DFT results

According to PET-OMat-S (machine-learned potential), FeCoNi2 (Pmm2) (-1% biaxial strain in the (001) plane) has a volume per atom of 10.9 A^3/atom. At the PBE+U level, Li4FeAl3O8 (R-3m) shows a largest local spin magnetic moment μ_spin of 4.270 μB. At the r2SCAN+SOC level, rock-salt InN (Fm-3m) shows a volume per atom of 12.6 A^3/atom. Experiment gives InN (P63mc) a volume of 15.39 Å³/atom (diffraction). At the PBEsol level, a two-dimensional (2D) nanosheet of In2Ga4Se3S3 (uniaxial strain εxx = +3%, x ∥ shortest lattice vector) shows a computed smallest direct gap of 1.852 eV. According to HSE06@PBE, Zr3Ge3N8 (Imm2) (+2% uniaxial strain along [001], other dimensions held) has a computed smallest direct gap of 2.101 eV. At the PBEsol level, TaMoS4 (P-3m1) (remark: doubtful: it includes the strain energy of another functional's geometry) shows an E_form of -1.20 eV atom⁻¹. At the PBEsol level, WCr3O8 (Cmmm) ((001) plane strained biaxially by -1.6%) shows a lattice parameter a of 6.231 Å, a lattice constant b of 6.365 Å, a unit cell dimension c of 5.929 Å, a mass density of 6.607 g/cm^3, a mean nearest-neighbour (NN) spacing of 1.903 Å and a minimum distance from Cr to its nearest neighbors of 1.881 Å. At the PET-OMat-S (machine-learned potential) level, B1 ScN ((001) plane strained biaxially by -1%) shows a lowest zone-center optical phonon frequency (negative if imaginary) of 252.5 cm-1. At the SevenNet-l3i5 (machine-learned potential) level, TaNb2P3 (Amm2) shows a lowest zone-center optical phonon frequency (negative if imaginary) of 106.2 cm-1. At the PBE level, orthorhombic ZnSiN2 ((010) plane strained biaxially by +2%) shows a strain energy of 10.05 meV atom⁻¹ and an average in-plane stress (tensile positive) of 7.599 GPa. According to HSE06, a two-dimensional (2D) nanosheet of MoTe2 has a computed Eg of 1.55 eV. According to PW91, TiFe (Pm-3m) (remark: doubtful) has an electronic density of states near the Fermi level (within about 0.2 eV) of 0.307 states/eV per atom. According to revPBE, Pb2BiNbO6 (P4/mmm) has an electronic density of states near the Fermi level (within about 0.2 eV) of 0.219 states/eV per atom. At the PBEsol level, Fe5Pt3Ni2 (P4/mmm) (at 5 GPa) shows a net spin moment of 1.57 μ_B/atom. At the PBEsol level, Zr2PtNiSi4 (Pm) shows a mean Zr-site bond distance (CN = 10) of 2.849 Å. According to PET-OMAD-S (machine-learned potential), NbMoN2 (P-3m1) (remark: without LO-TO splitting) has a top zone-centre optical mode of 584 cm-1.